Calculated properties

DFT-r2SCAN predicts that the point defect Sr<sub>La</sub> in lanthanum rhodium silver antimonide La<sub>2</sub>Rh<sub>4</sub>AgSb<sub>3</sub> (space group P-4m2, tetragonal) (1 out of 8) has a length of lattice vector a of 4.402 Å, a length of lattice vector c of 10.99 Å, an average nearest-neighbor distance at the 16-coordinate dopant site of 3.449 Å and a relative change in mean atomic volume of 0.142 %.
DFT-r2SCAN predicts that the point defect Cd<sub>Ga</sub> (site 2 of 2) in Ga<sub>2</sub>AlB<sub>2</sub>P<sub>5</sub> (space group Cm, monoclinic) (1 out of 10) has a length of lattice vector a of 12.06 Å, a b-axis lattice constant of 3.537 Å, a length of lattice vector c of 8.870 Å, an average nearest-neighbor distance at the 4-coordinate dopant site of 2.465 Å and a relative change in mean atomic volume of 0.578 %.
DFT-r2SCAN gives the point defect Hg<sub>Al</sub> in hexagonal close-packed aluminum (1 out of 48) a length of lattice vector a of 2.815 Å, a length of lattice vector c of 4.711 Å, an average nearest-neighbor distance at the 12-coordinate dopant site of 2.890 Å and a relative change in mean atomic volume of 0.970 %.
DFT-r2SCAN predicts that the point defect Hf<sub>Zr</sub> (11-fold site) in intermetallic Zr<sub>2</sub>Sn (space group P6<sub>3</sub>/mmc, hexagonal) (1 out of 24) has a length of lattice vector a of 5.059 Å, a length of lattice vector c of 5.970 Å, an average nearest-neighbor distance at the 11-coordinate dopant site of 3.118 Å and a relative change in mean atomic volume of -0.159 %.
DFT-r2SCAN gives intermetallic Mn<sub>2</sub>FePdNi<sub>2</sub> (space group P4mm, tetragonal) a length of lattice vector a of 2.787 Å, a length of lattice vector c of 9.933 Å, a theoretical density of 8.381 g/cm³, a mean distance to the closest neighbouring atom of 2.539 Å and a mean interatomic distance between nickel and its 12 nearest neighbouring atoms of 2.607 Å.
DFT-HSE06 gives lithium aluminum selenide (space group Pna2<sub>1</sub>, orthorhombic) a length of lattice vector a of 6.859 Å, a b-axis lattice constant of 8.282 Å and a length of lattice vector c of 6.557 Å. Experiment gives it a = 6.823, b = 8.266, c = 6.524 Å (single crystal, single-crystal X-ray diffraction, on the paper's own axes).
DFT-r2SCAN predicts that intermetallic Fe<sub>4</sub>Pd<sub>5</sub> (space group I4/mmm, tetragonal) has a length of lattice vector a of 7.930 Å and a length of lattice vector c of 3.976 Å.
DFT-r2SCAN gives the sodium strontium tantalum oxide NaSr<sub>3</sub>TaO<sub>6</sub> (space group R-3c, rhombohedral) a length of lattice vector a of 9.789 Å and a length of lattice vector c of 11.58 Å. When it is measured, a = 9.787, c = 11.611 Å (single crystal, single-crystal X-ray diffraction).
DFT-HSE06 predicts that the point defect F<sub>O</sub> (site 3 of 4) in strontium tetraborate (space group Pmn2<sub>1</sub>, orthorhombic) (1 out of 28) has a length of lattice vector a of 10.79 Å, a b-axis lattice constant of 4.505 Å, a length of lattice vector c of 4.216 Å, an average nearest-neighbor distance at the 2-coordinate dopant site of 1.800 Å and a relative change in mean atomic volume of 1.979 %.
DFT-r2SCAN predicts that thallium nitrite (space group P3<sub>1</sub>21, trigonal) has a length of lattice vector a of 5.552 Å, a length of lattice vector c of 7.327 Å, a theoretical density of 6.378 g/cm³, a mean distance to the closest neighbouring atom of 1.660 Å and a mean interatomic distance between thallium and its 10 nearest neighbouring atoms of 3.059 Å. Measurements on TlNO2 (P3121) find a = 5.549, c = 7.323 Å (neutron powder diffraction). Measurements on TlNO2 (Pm-3m) find a density of 5.7 g/cm³ (298 K).
DFT-r2SCAN predicts that the point defect Mo<sub>Si</sub> in C54 titanium disilicide (1 out of 24) has a length of lattice vector a of 4.787 Å, a b-axis lattice constant of 8.225 Å, a length of lattice vector c of 8.594 Å, an average nearest-neighbor distance at the 10-coordinate dopant site of 2.685 Å and a relative change in mean atomic volume of 1.023 %.
DFT-r2SCAN gives the point defect Cd<sub>Li</sub> in antifluorite lithium oxide (3.85% Cd-doped) a length of lattice vector a of 4.704 Å and a relative change in mean atomic volume of 8.341 %.
DFT-r2SCAN gives the point defect Zr<sub>Cu</sub> in 3R-copper gallium oxide (14.3% Zr-doped) a length of lattice vector a of 2.974 Å, a length of lattice vector c of 17.57 Å, an average nearest-neighbor distance at the 2-coordinate dopant site of 2.049 Å and a relative change in mean atomic volume of 3.081 %.
DFT-r2SCAN gives the point defect Re<sub>Mn</sub> in intermetallic MnPdCu<sub>4</sub> (space group F-43m, cubic) (1 out of 4) a length of lattice vector a of 6.726 Å, an average nearest-neighbor distance at the 16-coordinate dopant site of 2.798 Å and a relative change in mean atomic volume of -1.318 %.
DFT-r2SCAN predicts that Nb<sub>3</sub>V<sub>2</sub>CN<sub>4</sub> (space group P3m1, trigonal) has a length of lattice vector a of 2.897 Å and a length of lattice vector c of 13.89 Å.
DFT-r2SCAN gives the vanadium molybdenum platinum silicide VMoPt<sub>4</sub>Si<sub>6</sub> (space group Pm, monoclinic) a length of lattice vector a of 5.466 Å, a b-axis lattice constant of 3.480 Å and a length of lattice vector c of 9.141 Å.